Benchmark for C4H4Br2HgN2 (C2/c)

Volume. Calculations give 13.23 Å³/atom with DFT-LDA, 14.11 Å³/atom with HSE06+D3(BJ), 14.19 Å³/atom with r2SCAN+D3(BJ) and 14.42 Å³/atom with rVV10. Experiment gives 14.99 Å³/atom (293 K, diffraction).